Calculated properties

Y<sub>2</sub>NbVO<sub>8</sub> in I-4m2, #119, ε<sub>biax</sub> = -0.5% in the (110) plane | PET-OMAD-S (machine-learned potential) | atomic volume 13.7 Å3/atom
Ir<sub>5</sub>Au in Cmmm, #65, ε<sub>biax</sub> = +1% in the (100) plane | PBEsol | atomic volume 14.7 Å3/atom
Rh7Al in Fm-3m, -0.75% biaxial strain in the (001) plane | BEEF-vdW | atomic volume 14.1 Å3/atom
CuIn2PSe2 in I-4m2 | r2SCAN | atomic volume 25.0 Å3/atom
barium vanadium sulfide (BaVS<sub>3</sub>) in Pm-3m, #221, under an applied pressure of 4 GPa | PBEsol | atomic volume 19.6 Å3/atom [expt.: BaVS3 (P63/mmc) at ambient pressure: volume 21.97 Å³/atom (diffraction)]
Ni<sub>2</sub>AgAl<sub>4</sub> in R3m, #160 | HSE06 | atomic volume 14.3 Å3/atom
Ba<sub>4</sub>CuAgAu<sub>2</sub>O<sub>8</sub> in I4/mmm, #139, under an applied pressure of 2.5 GPa | PBEsol | atomic volume 16.6 Å3/atom
potassium sodium lanthanum fluoride (K2NaLaF6) in I4/m, (001) plane strained biaxially by +0.75% | r2SCAN | atomic volume 17.7 Å3/atom
KBaHgSb in P4<sub>2</sub>/mmc, #131 | r2SCAN | atomic volume 36.1 Å3/atom
ScSnCl<sub>5</sub> in Immm, #71 | PET-MAD-S 1.6 (machine-learned potential) | atomic volume 30.5 Å3/atom
Ag<sub>2</sub>Sn<sub>5</sub> in C2/m, #12 | PET-OMat-S (machine-learned potential) (remark: doubtful) | atomic volume 25.0 Å3/atom
C<sub>2</sub>H<sub>8</sub>N<sub>4</sub>O<sub>3</sub> in P2<sub>1</sub>/c, #14, under an applied pressure of 1.5 GPa | r2SCAN+D4 | atomic volume 7.8 Å3/atom [expt.: C2H8N4O3 (P21/c) at ambient pressure: volume 8.65 Å³/atom (293 K, diffraction)]